At the M08-HX level, MgHg3S2Se2 [Fmm2] shows a calculated direct band gap of 3.220 eV.

According to HSE06, In2Ga3P4As [Cm] (-1% uniaxial strain along [100]) has a calculated direct band gap of 1.753 eV, a total energy per atom referenced to zero strain of 1.062 meV atom⁻¹ and a σ (uniaxial, tension positive) of -1.347 GPa.

According to r²SCAN+rVV10, monoclinic C2H6Zn [P21/c, monoclinic] (pressure: 8 GPa) has a calculated direct band gap of 4.861 eV.

At the HSE06 level, monoclinic K2YAsO4 [P2/m, monoclinic] shows a calculated direct band gap of 3.030 eV and a median optical transition energy of 7.386 eV.

According to MS0, hexagonal YBr3 (yttrium bromide) [P63/m, hexagonal] (lattice parameters set to CeBr3 values) has a calculated direct band gap of 3.976 eV.

According to LC-ωPBE, Zn4AlGaO7 [P63/mmc] (+3% biaxial strain in the (0001) plane, other dimensions held) has a calculated direct band gap of 8.536 eV.

According to RS-DDH, triclinic C16H11IO [P1, triclinic] has a calculated direct band gap of 3.901 eV.

At the r2SCAN level, monoclinic InAl3P2SbAs [Cm, monoclinic] (under biaxial strain of -2% in the (100) plane) shows a calculated direct band gap of 1.351 eV.

At the revTPSS level, monoclinic BeAs2 [C2/c, monoclinic] (pressure: 16 GPa) shows a calculated direct band gap of 0.290 eV.

According to HSE06, trigonal InBN2 [P3m1, trigonal] (lattice parameters set to GaBN2 values) has a calculated direct band gap of 2.801 eV and a hole eff. mass (directional harmonic avg.) of 0.743 m₀.

At the HSE06 level, Sr2Ca2Bi2Se [I4/mmm] (at 1 GPa) shows a calculated direct band gap of 0.973 eV and a median optical transition energy of 3.141 eV.

According to HISS, monoclinic C10H6Ga2F4N4 [C2/m, monoclinic] has a calculated direct band gap of 5.334 eV.

At the r2SCAN level, monoclinic C5H14ClN3 [P21/c, monoclinic] (pressure: 4 GPa) shows a calculated direct band gap of 4.878 eV.

At the r2SCAN level, HfTiO4 [P-421m] (-0.5% biaxial strain in the (001) plane) shows a calculated direct band gap of 2.803 eV.

At the LDA level, orthorhombic PNS2Cl6 [Immm, orthorhombic] shows a calculated direct band gap of 1.572 eV.

According to HSE06, tetragonal MgSb2O6 (magnesium antimonate) [P-421m, tetragonal] has a calculated direct band gap of 1.772 eV. As measured, MgSb2O6 (P42/mnm) has an optical gap of 4.3 eV (powder, optical).

At the HSE06 level, monoclinic InHCl2 [P21/m, monoclinic] shows a calculated direct band gap of 3.215 eV.

According to sX-LDA, rhombohedral SbInF6 [R-3, rhombohedral] (under biaxial strain of -1.5% in the (0001) plane) has a calculated direct band gap of 4.675 eV.

According to N12, orthorhombic Pb2SnSeTe2 [Immm, orthorhombic] has a calculated direct band gap of 0.249 eV.

At the HSE06 level, monoclinic K7Au5Sb4O16 [P2, monoclinic] (lattice parameters set to K7Ag5Sb4O16 values) shows a calculated direct band gap of 2.329 eV.

At the GW (G0W0@PBEsol) level, rhombohedral In3Al2P5 [R3m, rhombohedral] shows a calculated direct band gap of 1.818 eV. Experimentally, In3Al2P5 (alloy, P63mc) has a band gap of 2.23 eV (nanostructure, 300 K, photoluminescence).

At the HSE06+D3(BJ) level, orthorhombic C3H7NO2S (cysteine) [P212121, orthorhombic] shows a calculated direct band gap of 6.204 eV.

At the HSE06 level, trigonal Ga4Al2PSb5 [P3m1, trigonal] (+1.5% [1-100] uniaxial strain) shows a calculated direct band gap of 0.340 eV.

At the PBEsol0 level, La3Li3Bi4 [I-43d] shows a calculated direct band gap of 1.320 eV.

At the PBEsol level, rhombohedral CdZn3Se2Te2 [R3m, rhombohedral] shows a calculated direct band gap of 0.534 eV.

According to HSE06, trigonal MgZn5S4Se2 [P3m1, trigonal] (pressure: 3 GPa) has a calculated direct band gap of 2.892 eV and a hole eff. mass (directional harmonic avg.) of 0.456 m₀.

At the PBEsol level, cubic CsRbNaYCl6 [F-43m, cubic] shows a calculated direct band gap of 5.046 eV.

According to HSE06+D3, cubic Xe (xenon) [Im-3m, cubic] (pressure: 4 GPa) has a calculated direct band gap of 7.665 eV and an enthalpy difference with respect to fcc of 18.81 meV atom⁻¹. Measurements on Xe (fcc, Fm-3m) at ambient pressure find a band gap of 9.3 eV.

At the PBEsol level, Al4CO4 [Cmc21] (+1% uniaxial strain along [100], other dimensions held) shows a calculated direct band gap of 3.813 eV.

At the GW (G0W0@HSE06) level, orthorhombic C4H11NO2S [Pmn21, orthorhombic] (shear strain of +1.12% between the [100] and [001] directions) shows a calculated direct band gap of 9.854 eV.

At the r²SCAN+D3(BJ) level, Rb2LiAsF6 [Fm-3m] (-2.4% uniaxial strain along [001]) shows a calculated direct band gap of 5.317 eV.

At the GW (G0W0@HSE06) level, triclinic Ge3PO4F3 [P1, triclinic] shows a calculated direct band gap of 7.240 eV.